Simulation summary

- B7P8Sb (space group No. 44): PBE+D3(BJ) volume 16.4 Å3/atom
- HfZrSnS6 (space group P3m1), at 2 GPa: DFT (PBE) volume 21.2 Å3/atom
- RhAuSn2 (space group P-3m1): DFT (PBEsol) volume 20.6 Å3/atom
- Ba2NbO6Ru (space group No. 123), +1.6% isotropic strain within the (110) plane: DFT (PBE) volume 13.9 Å3/atom
- monoclinic tungsten trioxide (space group No. 14), pressure: 4 GPa: DFT (PBE) volume 13.2 Å3/atom; vs observed: WO3 (P21/c) at ambient pressure: volume = 13.22 Å³/atom (diffraction)
- CoGeTi (space group No. 189), +2.4% isotropic strain within the (11-20) plane: DFT (PBE) volume 14.1 Å3/atom
- CPb3 (space group No. 6): DFT (PBEsol) volume 28.5 Å3/atom
- HfN3TiV (space group No. 107): DFT (PBEsol) volume 9.9 Å3/atom
- zinc-blende gallium arsenide: DFT (PBE) volume 23.7 Å3/atom; vs observed: volume = 22.59 Å³/atom (diffraction)
- CaHf2O6Sr (space group No. 38): DFT (r2SCAN) volume 13.3 Å3/atom
- CdCu2O4Sn (space group No. 164), pressure: 3 GPa: DFT-LDA volume 11.7 Å3/atom
- CoMo2RuTa4 (space group No. 166), -2% isotropic strain within the (0001) plane: MACE-MPA-0 (machine-learned potential) volume 15.6 Å3/atom
- Sc2O3 (scandium oxide) (space group No. 12), under uniaxial strain of -3.6% in the [001] direction: DFT (r2SCAN) volume 11.9 Å3/atom; vs observed: unstrained Sc2O3 (Ia-3): volume = 11.80 Å³/atom (diffraction)
- GeSi2Sn (space group No. 25): DFT (PBE) volume 24.9 Å3/atom
- NaLiTe2 (space group P63/mmc): DFT-LDA volume 26.4 Å3/atom
- Al6NbW (space group No. 123), pressure: 8 GPa: r2SCAN+SOC volume 14.6 Å3/atom
- HfO6Pb2Sn (space group No. 99), P4mm ordering, 67% unlike pairs: DFT (PBEsol) volume 13.9 Å3/atom
- C5PbSi4 (space group No. 156): DFT (PBEsol) volume 11.7 Å3/atom
- GeSi3C4 (space group Amm2): DFT (PBEsol) volume 10.7 Å3/atom
- MoNb (space group No. 221): MACE-MPA-0 (machine-learned potential) volume 16.9 Å3/atom
- CoCuIn2Li4 (space group No. 160): MACE-MPA-0 (machine-learned potential) volume 15.6 Å3/atom
- Hf3PbZr4 (space group No. 25): MACE-MPA-0 (machine-learned potential) volume 23.1 Å3/atom
- monoclinic HfO2 (space group P21/c): MACE-MPA-0+D3(BJ) (machine-learned potential) volume 11.6 Å3/atom; vs observed: volume = 11.53 Å³/atom (diffraction)
- Hf2O6Ti (space group No. 139), pressure: 4 GPa: DFT (PBEsol) volume 10.0 Å3/atom